First-principles data

monoclinic Co1 Ni2 Pt1 Si4 (space group Pm, monoclinic) by PBEsol → volume 12.5 Å³/atom
trigonal Re1 S2 Se2 Sn1 (space group P3m1, trigonal), P = 1.5 GPa by PBE+D3(BJ) → DOS within ~0.2 eV of E$_F$ 0.469 states/eV per atom
orthorhombic S2 W1 Zr1 (space group Pmm2, orthorhombic) by GFN1-xTB (tight binding) (remark: doubtful: it relaxed to a cell whose proportions differ from the given one's by over 8%) → lowest zone-center optical phonon frequency (negative if imaginary) 50.84 cm^-1
Li3Zn2 (space group R-3m) by PBEsol → DOS within ~0.2 eV of E$_F$ 0.338 states/eV per atom
trigonal Cd2 S1 Te1 (space group P3m1, trigonal) by Stillinger-Weber (force field) → bulk modulus B 49 GPa
trigonal B1 In1 N2 (space group P3m1, trigonal) by SevenNet-0 (machine-learned potential) → volume 10.8 Å³/atom
tetragonal Ca1 O6 Sr1 Ta2 (space group I$\bar{4}$2m, tetragonal) by MACE-MPA-0 (machine-learned potential) → volume 13.0 Å³/atom
MgCd2HgSe4 (space group Pmm2) by PBE → heat of formation -0.67 eV per atom
BaLi2SnSe4 (space group P-42c) by LAK (remark: doubtful: it includes the strain energy of another functional's geometry) → energy relative to the ordered I$\bar{4}$2m structure 168.2 meV per atom
monoclinic S1 Se2 (space group C2, monoclinic), biaxially strained by -3% in the (001) plane by r2SCAN+rVV10 → volume 24.9 Å³/atom
cubic caesium lead fluoride, uniaxially strained by -0.5% along [111] by PBE → volume 23.1 Å³/atom [experiment: unstrained CsPbF3 (Pm-3m): volume 22.12 Å³/atom (diffraction)]
hexagonal Al2 Fe3 Lu1 (space group P$\bar{6}$2m, hexagonal) by PBE → highest spin moment of any atom 2.040 Bohr magnetons
SiC (space group Imm2) by r2SCAN+D3(BJ) (remark: doubtful) → DOS within ~0.2 eV of E$_F$ 0.242 states/eV per atom
trigonal Ba1 C1 O1 Sn1 (space group P3m1, trigonal) by rSCAN → volume 20.6 Å³/atom
ZrN (space group P63/mmc) by r²SCAN → bulk modulus B 259 GPa [experiment: ZrN (Fm-3m): bulk modulus 248 GPa]
rhombohedral O6 Ti1 V3 (space group R3, rhombohedral), biaxially strained by +1% in the (0001) plane by HSEsol → magnetization M 0.10 μB/atom